r²SCAN gives substitutional tungsten on the vanadium site (W_V) in VLaO₄ (space group No. 14) (1 of 4 replaced) a calculated widest gap near the Fermi level of 2.974 eV and a calculated gap between filled and empty levels of 0.580 eV. In experiments on undoped VLaO4 (monoclinic monazite, P21/c), the band gap is 3.5 eV (powder). HSE06 predicts that NiGeP₃ (space group No. 9) has a calculated band gap of 0.00 eV. r²SCAN+rVV10 gives the (11-20) surface of SrCaAg2As2 (space group P-3m1) (6.7 Å film) a calculated smallest direct gap of 0.160 eV. HSE06 gives Mg5PbNb2Ir8 (space group Fmm2) (close pair) (remark: doubtful: the average over energy may be far from the value at the Fermi level itself, and can even change the other way) a density of states within about 0.4 eV of the Fermi level of 0.231 states/eV per atom. vdW-DF-C09 gives a Rb₄CsBr₅(1 1 0) slab (space group No. 139) (d_slab = 3.5 Å) a calculated band gap of 4.67 eV. HISS predicts that In5AlAs2Sb4 (space group P1) has a calculated widest gap near the Fermi level of 0.464 eV and a calculated gap between filled and empty levels of 0.464 eV. PBEsol predicts that a RhSr₂(3 1 1) slab (space group No. 225) (d_slab = 10.9 Å) (remark: doubtful: the cells may differ in a second way, such as a distortion that only some of them made, so their differences needn't come from the stated change) has a work function of 2.47 eV. r²SCAN predicts that a Sn₂Ru₂Mg(1 0 0) slab (space group No. 127) (d_slab = 11.2 Å) has a mean distance to the nearest neighbour of 2.707 Å, a distance between the film's outermost nuclei of 9.700 Å and a shortest distance between two atoms of 2.640 Å. DSH predicts that Ga2BN2As (space group Imm2) has a calculated band gap of 1.63 eV. optB88-vdW predicts that a (001) film of ScZrBi (about 8 Å thick (on the ordered crystal's own axes)) has a calculated band gap of 0.00 eV. PBEsol predicts that a W₃GeSi₅(1 1 0) slab (space group No. 107) (d_slab = 4.6 Å) has a surface energy of 2.36 J/m2. r²SCAN+D3(BJ) predicts that a ZnPd₅(10-10) slab (space group No. 189) (d_slab = 4.1 Å) has a density of states within about 0.2 eV of the Fermi level of 1.683 states/eV per atom. r²SCAN gives the (110) surface of Nb2W6Mo3 (space group C2/m) (13.2 Å film) a density of states within about 0.2 eV of the Fermi level of 0.609 states/eV per atom. LDA predicts that a neutral vacancy on the iridium sublattice (V_Ir) in IrFeCaP₂ (space group No. 119) (25-atom cell, μ_i = μ_i(pure element)) (remark: doubtful: it includes the strain energy of another functional's geometry) has a formation energy of 1.02 eV. PBEsol+SOC gives a neutral vacancy on the phosphorus sublattice (V_P) (next to 6 Co and 3 Sc) in CoScP (space group No. 157) (cell size N_atoms = 27) (remark: doubtful: the result may owe much to the strain of another method's geometry) a net spin moment of the cell of 4.226 μB and a largest spin moment on one atom of 0.680 μB. r²SCAN+D4 predicts that the (100) surface of Cu7Al3 (space group C2/m) (6.4 Å film) (remark: doubtful) has a density of states within about 0.2 eV of the Fermi level of 0.418 states/eV per atom.